Simulation summary

## ScTa2W3Pt2 in P4/mmm
GGA-PBE results
volume: 17.3 Å³ per atom

## PtAg3 in No. 166
r²SCAN+rVV10 results
volume: 16.2 Å³ per atom

## LuMnV2O6 in No. 26
r2SCAN meta-GGA results
volume: 10.4 Å³ per atom

## LiMo3Se3Br in No. 2, no spin
r2SCAN meta-GGA results
volume: 20.6 Å³ per atom

## La2CI2 in No. 164
GGA-PBE results
volume: 34.7 Å³ per atom

## NaNbOCl4 in No. 1
rev-vdW-DF2 results
volume: 23.8 Å³ per atom

## AgCuF5 in No. 15
r2SCAN meta-GGA results
volume: 13.2 Å³ per atom

## MnMo2O4 in No. 10
r²SCAN+U results
volume: 12.3 Å³ per atom

## zinc aluminum selenide (ZnAl2Se4) in No. 25
HSEsol results
volume: 23.7 Å³ per atom
lab value: ZnAl2Se4 (I-4): volume 23.58 Å³/atom (diffraction)

## K2Pd3Se4 in No. 69
r2SCAN meta-GGA results
volume: 25.9 Å³ per atom

## GeSi2Se4S2 in No. 43
GGA-PBE results
volume: 31.2 Å³ per atom

## TaFe3 in No. 123
r2SCAN meta-GGA results
volume: 12.8 Å³ per atom

## NaSn2As2 in R-3m
r2SCAN meta-GGA results
volume: 26.0 Å³ per atom
lab value: volume 25.55 Å³/atom (diffraction)

## TiBe13 in No. 226
r²SCAN+rVV10 results
volume: 8.6 Å³ per atom

## Rb4CrS4 in No. 114
GGA-PBE results
volume: 33.8 Å³ per atom

## BaLuFe3O7 in No. 149
r2SCAN meta-GGA results
volume: 14.2 Å³ per atom

## Y6Cu3Si7Br2 in No. 156
GGA-PBE results
volume: 21.7 Å³ per atom

## RbNaSnSe2 in Pnma
r²SCAN+rVV10 results
volume: 31.2 Å³ per atom

## TaNi3Ga2 in No. 164
r2SCAN meta-GGA results
volume: 12.7 Å³ per atom

## LaSiBO5 in No. 152
r2SCAN meta-GGA results
volume: 11.5 Å³ per atom
lab value: volume 11.43 Å³/atom (diffraction)

## NaMnAs in No. 129
r²SCAN+rVV10 results
volume: 20.2 Å³ per atom
lab value: volume 20.87 Å³/atom (diffraction)

## Li7Ni2Cl11 in No. 12
r²SCAN+U results
volume: 18.9 Å³ per atom

## RuOs2B2 in No. 139
r2SCAN meta-GGA results
volume: 11.6 Å³ per atom

## titanium monohydride (TiH) in No. 66
GGA-PBEsol results
volume: 9.5 Å³ per atom